Within PET-OMat-S (machine-learned potential), TiSiO₄ [F4̄3m] is found to have a volume of 21.0 Å3/atom.
Within Tersoff (force field), Ge3Si11 [Imm2] (at 1.5 GPa) is found to have a volume of 20.2 Å3/atom.
Within PET-MAD-S 1.6+D3(BJ) (machine-learned potential), Ba₂HfZrO₆ [P4/mmm] (+0.75% uniaxial strain along [001]) is found to have a volume of 14.7 Å3/atom.
Within DFT (PBE), La2ScLuO6 [Pm] (+1% uniaxial strain along [001]) is found to have a volume of 14.8 Å3/atom.
HfTaCSi [R3m] (at 10 GPa) was studied in PET-OMAD-S (machine-learned potential), where its volume equals 13.7 Å3/atom.
CdHgZnS₃ [P3m1] was studied in SevenNet-0 (machine-learned potential), where its volume equals 24.4 Å3/atom.
Within PET-MAD-S 1.6 (machine-learned potential), HfTa₃O₈ [Pmmm] is found to have a volume of 11.9 Å3/atom.
Within PET-OMat-S (machine-learned potential), InAl2N2As [P3m1] is found to have a volume of 16.2 Å3/atom.
Within DFT (PBE), InGa2AlO6 [R3] (R3 order with 50% unlike pairs) is found to have a volume of 10.4 Å3/atom.
Within DFT (PBEsol), Pd₃Au₂CoSn₂ [Pmm2] (remark: not the ground state) is found to have a volume of 16.0 Å3/atom.
YInN2 [P4/mmm] was studied in LAK, where its volume equals 14.1 Å3/atom.
Within MACE-MPA-0 (machine-learned potential), HfPtGe [P6̄2m] (at 2 GPa) is found to have a volume of 16.9 Å3/atom.
TaNbS₅ [I4mm] was studied in DFT (PBEsol), where its volume equals 33.6 Å3/atom.
GeBiSb₃Te₇ [P3m1] was studied in rev-vdW-DF2, where its volume equals 32.1 Å3/atom.
rock-salt TlBr [Fm-3m] was studied in rSCAN, where its volume equals 37.0 Å3/atom. Experimentally, TlBr (Pm-3m) has a volume of 31.52 Å³/atom (diffraction).
LuScSi₂O₇ [C2] was studied in DFT (PBE), where its volume equals 12.2 Å3/atom.
Within SevenNet-0 (machine-learned potential), 4H-Ge (at 6 GPa) is found to have a volume of 21.5 Å3/atom. Experimentally, Ge (Fd-3m) at ambient pressure has a volume of 22.64 Å³/atom (298 K, diffraction).
Within MACE-MPA-0 (machine-learned potential), Hg₅Se₄Te [I4̄m2] (+2% uniaxial strain along [001]) is found to have a volume of 32.4 Å3/atom.
PbSiN₂ [P3m1] (+0.5% biaxial strain in the (0001) plane) was studied in PBE+D3(BJ), where its volume equals 15.1 Å3/atom.
AgPd₆AuSn₄ [C2/m] (+1% biaxial strain in the (001) plane) was studied in PET-OMAD-S (machine-learned potential), where its volume equals 16.9 Å3/atom.
Within DFT (PBE), Ti₃W₂Al₁₁ [P4mm] is found to have a volume of 15.5 Å3/atom.
La₂WTe₆ [R3̄] (at 1.5 GPa) was studied in MACE-MPA-0 (machine-learned potential) (remark: doubtful: it relaxed to a cell whose proportions differ from the given one's by over 8%), where its volume equals 30.1 Å3/atom.
VTaSi₂ [Pmmm] was studied in DFT (PBE), where its volume equals 14.4 Å3/atom.
Within DFT (PBE), LiNiO₂ [P4/mmm] is found to have a volume of 8.0 Å3/atom.
HfNbCN [R3m] was studied in DFT (PBEsol), where its volume equals 11.3 Å3/atom.
Within PET-MAD-S 1.6 (machine-learned potential), CaCo₂O₄ [Pmmn] is found to have a volume of 10.6 Å3/atom.
BiSbTe [P3m1] (+4.5% uniaxial strain along [1-100]) was studied in PET-MAD-S 1.6 (machine-learned potential), where its volume equals 34.6 Å3/atom.
CrN [I4/mmm] (-2.4% uniaxial strain along [110]) was studied in DFT (PBE), where its volume equals 8.7 Å3/atom. In experiments on unstrained CrN (Fm-3m), the volume is 8.92 Å³/atom (diffraction).
Within r2SCAN+rVV10, B₂NP [P6̄m2] (at 4.5 GPa) is found to have a volume of 11.8 Å3/atom.
Within DFT (PBE), MoC [F4̄3m] is found to have a volume of 13.0 Å3/atom.
Within RPBE, vacancy-ordered double perovskite K₂SnBr₆ [Fm3̄m] is found to have a volume of 36.7 Å3/atom.
Within optB88-vdW, WSSe [P-6m2] (at 3 GPa) is found to have a volume of 18.8 Å3/atom.